Calculated properties

DFT (PBE) predicts that Nb [Im-3m] (-0.75% biaxial strain in the (001) plane) has a density of states within about 0.2 eV of the Fermi level of 1.488 states/eV per atom, a mean Fermi velocity of 5.697 10⁵ m/s, a Drude plasma energy (mean over directions) of 9.427 eV, a Drude plasma energy (in the basal plane) of 9.464 eV, a Drude plasma energy (along c) of 9.352 eV and a resistivity times mean free path, ρλ (mean over directions) of 3.826 10⁻¹⁶ Ω m². When unstrained Nb (Im-3m) is measured, the plasma energy is 7.91 eV (from infrared Drude fit, optical), the plasma energy is 7.21 eV (from infrared Drude fit, optical) and the product of resistivity and mean free path is 3.72 10⁻¹⁶ Ω m² (the material constant of Mayadas et al.).